DFT results

[MACE-MPA-0 (machine-learned potential)] wurtzite cadmium sulfide (space group P6_3mc): volume = 26 Å3/atom [experiment: volume 25.12 Å³/atom (diffraction)]
[r2SCAN] Cd4Se2STe (space group Pmm2), -1.5% uniaxial strain along [100]: volume = 29 Å3/atom
[PBEsol] TaCoW2 (space group F-43m), +2% biaxial strain in the (001) plane (remark: not the ground state): volume = 15 Å3/atom
[revPBE] scandium nitride (space group P6_3/mmc), at 10 GPa: volume = 13 Å3/atom [experiment: ScN (Fm-3m) at ambient pressure: volume 11.46 Å³/atom (diffraction)]
[PW91] SiGe (space group P3m1), -0.75% uniaxial strain along [0001]: volume = 22 Å3/atom
[PBEsol] LaZn2SbO6 (space group R-3): volume = 13 Å3/atom
[PBE] VTa3Se10 (space group Cm), +2% biaxial strain in the (001) plane: volume = 31 Å3/atom
[PW91] L10 GaMn (space group P4/mmm): volume = 13 Å3/atom